Formula, Space group, Case, experiment, Theory, Remark, Result
tetragonal InAuO, "P-42m, No. 111", 6 GPa, -, PBEsol, doubtful, lattice constant a 5.012 Å; lattice constant c 8.707 Å; mean distance to the nearest neighbour 2.056 Å; shortest distance from O to its first shell of neighbours 1.990 Å
orthorhombic ZrGeO4, "Cmmm, No. 65", -, -, WC, -, electron effective mass 0.36 m_e
tetragonal SbSe3, "P4/mmm, No. 123", [001]–[100] shear strain: +1.8%, -, PBEsol, doubtful, mean Fermi velocity 10.57 10⁵ m/s
rutile SnO2, "P42/mnm, No. 136", 4 GPa, SnO2 (P42/mnm) at ambient pressure: volume = 11.91 Å³/atom (diffraction), MACE-MPA-0+D3(BJ) (machine-learned potential), -, volume 12.1 Å³/atom
orthorhombic SnGe2O6, "C222, No. 21", lattice fixed to that of Ti2SnO6, -, PBEsol0, -, calculated smallest direct gap 3.832 eV
3R-AgAlO2, -, -, AgAlO2 (P63/mmc): volume = 11.09 Å³/atom (diffraction), PBEsol+D3, -, volume 10.9 Å³/atom
orthorhombic Pd3Ni3In2Sb2, "Pmm2, No. 25", -, -, PET-OMat-S (machine-learned potential), -, shear modulus (Hill average) 27.53 GPa; Young's modulus (Hill average) 76.50 GPa; Poisson's ratio (Hill average) 0.389; longitudinal speed of sound in a polycrystal 4.098 km/s; transverse speed of sound in a polycrystal 1.744 km/s; elastic Debye temperature 224.9 K
GdGaO3, R-3c, -, -, HSE06, -, calculated band gap 5.26 eV
tetragonal BaPbHf2S6, "P4/mmm, No. 123", -, -, PBEsol, doubtful, hole mass (harmonic mean over directions) 0.634 m_e
monoclinic Ta3Nb3CN5, "Cm, No. 8", -, -, MACE-MPA-0 (machine-learned potential), -, shear modulus (Hill average) 168.3 GPa; Young's modulus (Hill average) 431.9 GPa; Poisson's ratio (Hill average) 0.283; longitudinal speed of sound in a polycrystal 6.959 km/s; transverse speed of sound in a polycrystal 3.829 km/s; elastic Debye temperature 573.2 K
B1 SiC, -, -, "SiC (phase not stated): formation enthalpy = -65.3 kJ/mol (298 K, marked uncertain)", LDA, -, formation energy 0.46 eV/atom
orthorhombic Hf3Ni2Si3, "Cmcm, No. 63", (100) plane strained biaxially by +1.2%, -, PBE, -, density of states within about 0.4 eV of the Fermi level 0.483 states/eV per atom